formula & symmetry & system & functional & calculated smallest direct gap [eV] & measured \\
\hline
LiBa$_{2}$AlS$_{4}$(100) surface & P2$_{1}$/m & 13.7 Å slab & optB88-vdW & 2.020 & - \\
In$_{4}$GaAs$_{4}$Sb(100) surface & I-4m2 & 4.3 Å slab & DFT (r2SCAN) & 0.941 & - \\
Be$_{2}$Zn$_{3}$SSe$_{4}$(100) surface & I-4m2 & 5.7 Å slab & hybrid DFT (HSE06) & 3.114 & - \\
YTaO$_{4}$(100) surface & I4$_{1}$md & 10.4 Å slab & hybrid DFT (HSE06) & 4.461 & bulk YTaO4 (C2/c): band gap = 5.0 eV (transmittance) \\